WC gives Sn1 Ta3 (space group Pm-3m) (remark: doubtful: the cell is unstable against strain in DFT) an elastic constant C11 of 168.7 GPa, an elastic constant C12 of 198.9 GPa and an elastic constant C44 of 96.85 GPa.
DFT-PBE gives Se2 Ta1 Te2 Zr1 (space group Cm) a density of states within about 0.4 eV of the Fermi level of 0.508 states/eV per atom.
PET-OMat-S (machine-learned potential) gives rock-salt GeSe (space group Fm-3m) a volume of 22.8 Å³/atom. When GeSe (Pnma) is measured, the volume is 22.91 Å³/atom (diffraction).
HSE06@PBE gives Ca2AlNbO6 (space group P4/mmm) a computed band gap of 3.05 eV.